[PET-OMat-S (machine-learned potential)] Ga3PNSb (Imm2): incompressibility = 73 GPa
[HSE03] KScZr2O6 (Amm2): calculated bandgap energy = 4.8 eV
[GFN1-xTB (tight binding)] α-Si3N4 (P31c), +2.4% uniaxial strain along [11-20], other dimensions held: calculated minimum vertical band gap = 4.899 eV; vs experiment: unstrained Si3N4 (P31c): optical gap = 5.6 eV (powder, diffuse reflectance edge)
[DFT (PBEsol)] ZrTiN2 (P4/mmm), -0.8% equibiaxial strain in (001): average DOS within approximately ±0.2 eV of the Fermi level = 0.399 states/eV per atom, average v_F = 7.560 10⁵ m/s, strain energy = 3.145 meV per atom, avg. in-plane stress (+ = tension) = -5.706 GPa
[vdW-DF-cx] C (Fd-3m), -2% strain applied along the [001] axis (remark: without LO-TO splitting): top zone-centre optical mode = 1337 cm⁻¹; vs experiment: unstrained C (diamond, Fd-3m): highest zone-centre phonon = 1332 cm⁻¹ (single crystal, T2g, Raman)
[DFT (PBEsol)] SnGe9Si2 (P3m1), -2.4% equibiaxial strain in (0001): atomic volume = 22 Å^3/atom
[LDA (VWN)] WPCl (P-6m2): average DOS within approximately ±0.2 eV of the Fermi level = 0.650 states/eV per atom
[DFT (PBEsol)] SnSi3CGe3 (Pm), +1% equibiaxial strain in (001): average DOS within approximately ±0.2 eV of the Fermi level = 0.161 states/eV per atom, strain energy = 1.746 meV per atom, avg. in-plane stress (+ = tension) = 1.497 GPa
[EAM (force field)] Ag3Cu4Al5 (Cmm2): atomic volume = 16 Å^3/atom
[DFT (PBE)] In4AsPSb2 (Pm), -1% strain applied along the [100] axis: strain energy = 0.405 meV per atom, uniaxial tensile stress (negative in compression) = -0.402 GPa
[DFT (PBE)] Ni3Sn2Bi2 (Cm), +2% uniaxial strain along [100], other dimensions held: mean nearest-neighbour distance = 2.664 Å, shortest bond length from Ni to its first coordination sphere = 2.581 Å, first-shell Ni bond distance (max.) = 3.268 Å
[DFT (PBE)] CoNiO2 (P2/m), (100) in-plane biaxial strain of +2.4%, no out-of-plane cell relaxation: maximum atom-resolved spin moment = 2.434 μ_B, strain energy = 12.06 meV per atom, avg. in-plane stress (+ = tension) = 8.498 GPa
[DFT (PBE)] TiGeSi (F222): atomic volume = 15 Å^3/atom
[DFT (PBEsol)] FeGeSSe (Pmc2_1) (remark: not the ground state): density = 5.540 g cm⁻³, mean nearest-neighbour distance = 2.458 Å, lattice constant a = 3.736 Å, b-axis length = 3.761 Å, cell length c = 10.22 Å, average distance from the Fe site to its 3 nearest neighbors = 2.464 Å
[DFT (PBEsol)] GeSi3C4 (Cm): heat of formation = 0.6 eV/atom
[DFT (PBEsol)] ZrTi2VSi4 (Pmmm), +1.5% shear strain between [100] and [010]: average DOS within approximately ±0.2 eV of the Fermi level = 0.570 states/eV per atom, strain energy = 0.807 meV per atom, shear stress τ = 1.176 GPa
[HSE06@PBE] Mo2S3Se (P-6m2): calculated bandgap energy = 0.9 eV; vs experiment: Mo2S3Se (alloy, P63/mmc): optical gap = 1.79 eV (1 layer, photoluminescence)
[DFT (PBEsol)] MnS2 (Pa-3), -1.5% strain applied along the [111] axis: lattice constant a = 5.426 Å, density = 4.951 g cm⁻³, mean nearest-neighbour distance = 2.245 Å, shortest bond length from Mn to its first coordination sphere = 2.249 Å, first-shell Mn bond distance (max.) = 2.272 Å, average strain perpendicular to the loading direction = 0.447 %; vs experiment: unstrained MnS2 (hauerite, Pa-3): density = 3.46 g/cm³ (from specific gravity)
[DFT (PBE)] CrMo5N6 (P-3m1): heat of formation = -0.4 eV/atom
[r2SCAN+D3(BJ)] SrS (Fm-3m), using the SrSe cell parameters: incompressibility = 33 GPa; vs experiment: unstrained SrS (Fm-3m): bulk modulus = 58 GPa
[PET-OMat-S+D3(BJ) (machine-learned potential)] InGa3S4 (P3m1): lowest Γ-point phonon frequency excluding acoustic modes (imaginary reported as negative) = 24.43 cm⁻¹
[PET-OMat-S (machine-learned potential)] Ta3NbN4 (Pmm2): incompressibility = 337 GPa
[PET-OMat-S (machine-learned potential)] NiCoB2 (Pmn21): incompressibility = 277 GPa
[PET-OMat-S (machine-learned potential)] CaMgMn2Bi4 (Pmm2) (remark: without LO-TO splitting): top zone-centre optical mode = 170 cm⁻¹